zincblende beryllia, biaxially strained by +1.5% in the (001) plane by PET-OMat-S (machine-learned potential) → cell volume per atom 7.2 Å³/atom; vs measured: unstrained BeO (P63mc): volume 6.90 Å³/atom (diffraction)